DFT results

We ran DFT (PBEsol) on HfZrTi2Nb2N6 in P3m1 (+1.2% biaxial strain in the (0001) plane) and found that its strain normal to the (0001) plane is -1.116 %.
We ran DFT (PBE) on CrSi in P63/mmc (spins ferromagnetic) and found that its net moment is 0.9 μB per atom.
When half-Heusler HfCoBi in F-43m is calculated with PET-OMat-S (machine-learned potential), the volume is 20 Å³ per atom.
We ran optB88-vdW on LaYPt4Si4 in Cmmm (remark: doubtful: it includes the strain energy of another functional's geometry) and found that its energy of formation is -1.0 eV per atom.
We ran DFT (LDA) on Ga2AlAs2Sb in Imm2 and found that its volume is 24 Å³ per atom.
In experiments on La2PdO4 (I4/mmm), the volume is 14.82 Å³/atom (diffraction). When T′-La2PdO4 in I4/mmm is calculated with DFT (PBE), the volume is 15 Å³ per atom.
Experiment gives BN (F-43m) a band gap of 6.1 eV (zinc blende, indirect). When zinc-blende BN is calculated with HSE06@PBE, the computed band gap is 5.9 eV.
We ran DFT (PBE) on Pt2Au2CdGe in P-6m2 (P = 3 GPa) and found that its change in volume is -2.031 %.
We ran DFT (r2SCAN) on InGaO3 in R3c (+3% [0001] uniaxial strain) and found that its lowest optical phonon at the zone centre (negative if imaginary) is 134.0 cm⁻¹.
When Mg6SnAs in Amm2 is calculated with DFT (PBEsol), the density of states within about 0.2 eV of the Fermi level is 0.376 states/eV per atom.
We ran HSE06@PBE on GaAlN2 in R3m and found that its computed smallest direct gap is 4.021 eV.
We ran DFT (PBEsol) on HfTi6N7 in I4/mmm (-2% biaxial strain in the (001) plane) and found that its volume is 9 Å³ per atom.
When SnGeSi2O8 in P2/m (-0.75% (001) biaxial strain) is calculated with rigid-ion Morse (force field), the energy relative to the unstrained cell is 1.623 meV/atom and the mean in-plane stress, positive in tension is -3.631 GPa.
When In3GaO6 in R3 is calculated with SCAN, the computed smallest direct gap is 2.068 eV.
We ran DFT (LDA) on ZrSe in P63/mmc (on the lattice of ZrTe) and found that its lowest optical phonon at the zone centre (negative if imaginary) is 117.0 cm⁻¹.
We ran SevenNet-l3i5 (machine-learned potential) on NaLiTe2 in P3m1 and found that its energy of formation is -0.7 eV per atom.
When Cd3SSe2 in I-4m2 is calculated with Stillinger-Weber (force field), the shear modulus (Hill average) is 34.25 GPa, the Young's modulus (Hill average) is 85.34 GPa, the elastic constant C11 is 104.1 GPa, the elastic constant C12 is 26.44 GPa, the elastic constant C13 is 37.16 GPa and the elastic constant C33 is 93.66 GPa.
When ZnSbBiO in P4/nmm (P = 3 GPa) is calculated with MACE-MPA-0 (machine-learned potential) (remark: doubtful: it relaxed to a cell whose proportions differ from the given one's by over 8%), the volume is 20 Å³ per atom.
We ran DFT (PBE) on MgPb2S2Se in Immm (-3.6% biaxial strain parallel to (001), zero out-of-plane strain) and found that its computed band gap is 0.2 eV.
When spinel CdCr2O4 in Fd-3m (spins ferromagnetic) is calculated with SCAN, the largest spin moment on one atom is 2.878 μB.
When Cr6RuRhN2 in P4/mmm is calculated with r²SCAN+rVV10, the density of states within about 0.2 eV of the Fermi level is 1.242 states/eV per atom.
When a sheet of BiSbSeTe2 (-1.5% biaxial strain in its plane) is calculated with DFT (PBE) (remark: doubtful), the electron affinity is 4.3 eV.
We ran SevenNet-0 (machine-learned potential) on Ge3Si3N8 in R-3m and found that its shear modulus (Hill average) is 158.5 GPa, its Young's modulus (Hill average) is 400.1 GPa, its elastic constant C11 is 546.6 GPa, its elastic constant C12 is 183.4 GPa, its elastic constant C13 is 125.7 GPa and its elastic constant C33 is 563.6 GPa.
As measured, unstrained CeO2 (Fm-3m) has a volume of 13.18 Å³/atom (298 K, diffraction). We ran PBE+D3 on ceria (CeO2) (+0.5% (001) biaxial strain) and found that its volume is 14 Å³ per atom.
When GaAlSb2 in P3m1 (+1.5% [1-100] uniaxial strain) is calculated with DFT (LDA), the lattice constant a is 4.338 Å, the lattice constant c is 7.066 Å, the density is 4.954 g/cm³, the mean distance to the nearest neighbour is 2.638 Å, the shortest distance from Al to its first shell of neighbours is 2.644 Å and the longest distance from Al to its first shell of neighbours is 2.666 Å.
We ran DFT (PBEsol) on HfSnS2Se2 in Cm (+2.4% biaxial strain parallel to (001), zero out-of-plane strain) and found that its energy relative to the unstrained cell is 7.017 meV/atom and its mean in-plane stress, positive in tension is 1.921 GPa.
When Mg2ZnO3 in P-3m1 (+1.5% biaxial strain parallel to (0001), zero out-of-plane strain) is calculated with GW (G0W0 from PBE), the computed band gap is 4.8 eV.
When Sr3HfTi2O9 in P4/mmm (-2.4% [001] uniaxial strain) is calculated with DFT (PBEsol), the computed smallest direct gap is 2.123 eV.
We ran PET-MAD-S 1.6 (machine-learned potential) on antiperovskite La3PbC and found that its shear modulus (Hill average) is 39.70 GPa, its Young's modulus (Hill average) is 98.95 GPa, its elastic constant C11 is 122.9 GPa, its elastic constant C12 is 35.98 GPa, its elastic constant C44 is 37.37 GPa and its Poisson's ratio (Hill average) is 0.246.
We ran DFT (PBE) on Pt5CoSi2Ge in Pm and found that its density of states within about 0.2 eV of the Fermi level is 0.514 states/eV per atom, its spin polarisation near the Fermi level is -38.30 % and its largest spin moment on one atom is 0.588 μB.
When Ti3InN4 in Pm-3m is calculated with DFT (PBE), the energy of formation is -1.0 eV per atom.
We ran DFT (LDA) on AgSn in P3m1 (remark: doubtful) and found that its density of states within about 0.2 eV of the Fermi level is 0.412 states/eV per atom and its mean Fermi velocity is 9.186 10⁵ m/s.